Computed values

Measurements on SrTiO3 (Pm-3m) find an electron mass of 1.5 mₑ (a cyclotron mass, at a low temperature, by quantum oscillations, on electron-doped single crystals). r²SCAN gives cubic SrTiO<sub>3</sub> (+2% uniaxial deformation along [001]) a mean electron effective mass of 0.61 m_e.
PBE+D4 gives rhombohedral Cd<sub>5</sub>S<sub>3</sub>Se<sub>2</sub> (space group R3m) (under uniaxial strain of +1.5% in the [0001] direction, other dimensions fixed) a mean electron effective mass of 0.09 m_e.